Calculated properties

Compound	Space group	Case	Functional	Remark	Result	experiment
ordered In0.25Ga0.25Al0.5Sb	Cm, #8	(010)-oriented surface, film 4.4 angstroms in thickness	PET-OMat-S (machine-learned potential)	-	γ_surf 0.39 J m-2	-
Ba2YTaO6	Fm-3m	-	PBE	-	lattice parameter along the a axis 8.527 angstrom	a = 8.423 Å (powder, X-ray diffraction)
ordered Sn0.5Ge0.5Te	P4/mmm, #123	(110)-oriented surface, film 12.2 angstroms in thickness	LDA	-	conduction band minimum below the vacuum level 4.00 eV	-
W4SeTe7	Pm	neutral Te vacancy (site 6 of 7), 24-atom cell, from the pure elements	optB88-vdW	doubtful: it includes the strain energy of another functional's geometry	defect formation enthalpy ΔHf 2.21 eV	-
ordered Mg0.2Zn0.8O	I4/mmm, #139	(110)-oriented surface, film 8.5 angstroms in thickness	PBEsol	-	γ_surf 0.80 J m-2	-
ordered Mg0.4Cd0.2Zn0.4O	R3m, #160	neutral Cd_Mg (site 2 of 2), 30 atoms/cell	LDA	-	calculated widest DOS gap near the Fermi level EF 0.591 eV; calculated HOMO-LUMO energy gap ΔEHL 0.591 eV	-
In5BN4P2	P3m1	Ge substituting for In (site 1 of 5), 1 in 15	PBEsol	-	calculated HOMO-LUMO energy gap ΔEHL 0.000 eV	-
AlInPSb	Cm	-	PBE	-	average volume per atom 28.0 A^3/atom	-
Lu2Pd2Pb	P4/mbm, #127	(100)-oriented surface, film 11.5 angstroms in thickness	r²SCAN	-	DOS within ~0.2 eV of EF 0.444 states/eV per atom	-
NiCu	C2/m	(100) surface, 16.2 Å film	PBEsol	-	DOS within ~0.2 eV of EF 1.123 states/eV per atom; highest spin moment of any atom 0.457 Bohr magnetons	-
Ca3BN3	P4/mmm, #123	(110)-oriented surface, film 7.6 angstroms in thickness	optB88-vdW	-	conduction band minimum below the vacuum level 1.79 eV	-
Li5Bi	R32, #155	-	vdW-DF-cx	doubtful: it includes the strain energy of another functional's geometry	formation enthalpy -0.27 eV per atom	-
W3Mo4	C2/m, #12	-	EAM (force field)	-	average volume per atom 15.8 A^3/atom	-
NiAs-type CrSb	P63/mmc	-	PET-OMat-S (machine-learned potential)	-	average volume per atom 20.5 A^3/atom	volume = 19.88 Å³/atom (diffraction)
CoNiAs2	P-3m1, #164	-	PBE	-	formation enthalpy -0.26 eV per atom	-
FeB-type zirconium monosilicide	-	(010)-oriented surface, film 3.8 angstroms in thickness	PBE	-	workfunction 3.87 eV	-